Computed values

We ran DFT (r2SCAN) on CuK5Se3 [P-62m, no. 189] and found that its volume is 36 Å³ per atom. We ran MACE-MPA-0+D3(BJ) (machine-learned potential) on K2NaNb3S9 [P3m1, no. 156] and found that its lowest optical phonon at the zone centre (negative if imaginary) is -77.88 cm⁻¹. We ran GFN1-xTB (tight binding) on zinc-blende AsGa [F-43m, no. 216] (remark: without LO-TO splitting) and found that its highest zone-center phonon is 213 cm⁻¹. When it is measured, the highest zone-centre phonon is 267.5 cm⁻¹ (zone-centre TO phonon). We ran PBE+D3 on BAlPSb [Pmm2] and found that its volume is 19 Å³ per atom. We ran PET-OMat-S (machine-learned potential) on AsB3NP [P3m1, no. 156] and found that its shear modulus (Hill average) is 96.53 GPa, its Young's modulus (Hill average) is 242.4 GPa, its elastic constant C11 is 256.0 GPa, its elastic constant C12 is 144.0 GPa, its elastic constant C13 is 59.03 GPa and its elastic constant C33 is 464.9 GPa. When NiAs-type CrSb (P = 10 GPa) is calculated with DFT (PBE), the magnetic moment is 1.1 μB per atom. When Fe9NiPdPt [Amm2, no. 38] (-4.5% equibiaxial strain in (100)) is calculated with DFT (PBEsol), the lattice constant a is 3.879 Å, the lattice constant b is 4.893 Å, the lattice constant c is 14.69 Å, the density is 10.28 g/cm³, the mean distance to the nearest neighbour is 2.389 Å and the shortest distance from Fe to its first shell of neighbours is 2.325 Å. When a two-dimensional structure of O6ReW (biaxial strain ε∥ = +1.2%) is calculated with DFT (r2SCAN), the energy relative to the unstrained cell is 5.342 meV/atom and the mean in-plane stress, positive in tension is 4.023 N/m.